In experiments on AsCu3 (P-3c1), the volume is 13.48 Å³/atom (diffraction). We ran DFT-r2SCAN on AsCu₃ (Pm-3m) and found that its volume per atom is 12.9 Å³/atom.
When VPd₅ (Cmmm) is calculated with SOGGA, the volume per atom is 14.0 Å³/atom.
When YCo₂Ga₂ (I4/mmm) is calculated with MS2, the mean density of states in a window of roughly ±0.2 eV centred on E_F is 0.513 states/eV per atom.
We ran DFT-PBEsol on SnGe₂SiO₈ (Cmmm) (+1.6% [010] uniaxial strain, lateral dimensions fixed) and found that its CBM effective mass is 0.24 m_e.
We ran rMS-RPBEl on CoIr₂Ni₃GeSi₅ (Pmm2) (remark: doubtful: it includes the strain energy of another functional's geometry) and found that its formation energy per atom is -0.40 eV per atom.
When W₂FeB₂ (P4/mbm) is calculated with PBEsol+DMFT, the largest long-lived d-shell local moment in the paramagnetic state is 1.379 μB and the largest instantaneous d-shell magnetic moment is 2.068 μB.
When CdPb₄Se₅ (I4/mmm) is calculated with DFT-PBEsol, the calculated direct gap E_g,dir is 0.437 eV.
When GeBr₂ (P-3m1) is calculated with rev-vdW-DF2, the lattice constant a is 4.013 angstrom, the unit-cell parameter c is 6.313 angstrom, the volumetric mass density is 4.383 g/cm³ and the mean nearest-neighbor separation is 2.832 angstrom.
We ran DFT-PBEsol on Cs₂PdMgBr₆ (I4/mmm) and found that its volume per atom is 31.4 Å³/atom.
We ran DFT-PBEsol on Ti₂Rh₈Zn₃InGa₂ (I4/mmm) and found that its volume per atom is 13.8 Å³/atom.
When CeNiPb (P6₃/mmc) is calculated with DFT-r2SCAN, the Hill shear modulus is 12.15 GPa, the Hill-averaged Young's modulus is 34.73 GPa, the C11 is 119.7 GPa, the C12 is 118.6 GPa, the C13 is 57.89 GPa and the C33 is 81.66 GPa.
We ran DFT-r2SCAN on Li₃AsO₄ (P-43n) (-1.5% (001) biaxial strain) and found that its volume per atom is 10.0 Å³/atom.
We ran DFT-r2SCAN on Mg2HfBiO6 (R3) (remark: doubtful: the average over energy may be far from the value at the Fermi level itself, and can even change the other way) and found that its mean density of states in a window of roughly ±0.2 eV centred on E_F is 0.484 states/eV per atom.
We ran SevenNet-l3i5+D3(BJ) (machine-learned potential) on Sc₂PbZrO₆ (R3) and found that its formation energy per atom is -3.01 eV per atom.
Experiment gives Si (Fd-3m) a volume of 20.02 Å³/atom (diffraction). When Si (R-3m) is calculated with PET-OMAD-S (machine-learned potential), the volume per atom is 14.0 Å³/atom.
We ran DFT-HSE06 on W₃Pd₂ (I4/mmm) (+3% (110) biaxial strain) and found that its volume per atom is 15.3 Å³/atom.
When NiPd₅Si₃ (I-4m2) is calculated with r²SCAN+rVV10, the volume per atom is 14.7 Å³/atom.
When TiZrPtS₆ (P3m1) (external pressure of 2 GPa) is calculated with DFT (LDA), the calculated VBM–CBM gap is 0.00 eV.
We ran DFT-PBEsol on Ga₄N₃P (Amm2) and found that its calculated VBM–CBM gap is 0.00 eV.
When Ru3Pt2NiAl2 (P4/mmm) (+1.8% shear strain between [001] and [110]) is calculated with DFT (LDA), the calculated VBM–CBM gap is 0.00 eV.
In experiments on unstrained USiS (P4/nmm), the volume is 19.59 Å³/atom (diffraction). We ran DFT-r2SCAN on USiS (P4/nmm) (+1.6% (001) biaxial strain) (remark: doubtful) and found that its volume per atom is 20.6 Å³/atom.
We ran DFT-HSE06 on ZnMn₄Se₂Te₃ (I-4m2) and found that its calculated VBM–CBM gap is 1.57 eV.
When Ge₂SeTe (Cm) is calculated with rev-vdW-DF2, the formation energy per atom is -0.14 eV per atom.
We ran SevenNet-l3i5 (machine-learned potential) on Y3Sc3C2 (C2) and found that its volume per atom is 22.2 Å³/atom.
We ran PBEsol+SOC on K2WF6 (P-62m) and found that its mean density of states in a window of roughly ±0.2 eV centred on E_F is 0.613 states/eV per atom.
We ran SevenNet-0 (machine-learned potential) on Ti₃VO₈ (Immm) and found that its volume per atom is 10.6 Å³/atom.
When Y₂H₂BrI₃ (P-6m2) (P3m1 ordered phase, 15% dissimilar pairs) is calculated with DFT (LDA) (remark: doubtful: it includes the strain energy of another functional's geometry), the ΔE relative to the P3m1 ordered structure (20% unlike pairs) is 0.707 meV per atom.
When HfSeTe (I2₁2₁2₁) is calculated with DFT-r2SCAN, the median photon energy of the optical transitions is 4.366 eV.
When β-SnS (+3% (001) biaxial strain) is calculated with DFT-HSE06, the longest center-to-vertex distance in the Sn coordination polyhedron is 2.925 angstrom and the out-of-plane strain ε_⊥ for the (001) orientation is -1.452 %.
We ran optB88-vdW on YAg (Cmcm) and found that its frequency of the lowest Γ-point optical mode (negative values denote imaginary frequencies) is 82.61 1/cm.
We ran evGW@r²SCAN on ScTiO₃ (Pmn2₁) and found that its calculated direct gap E_g,dir is 0.912 eV.
When CrCo₂ (Cmcm) is calculated with PET-OMat-S (machine-learned potential), the formation energy per atom is 0.02 eV per atom.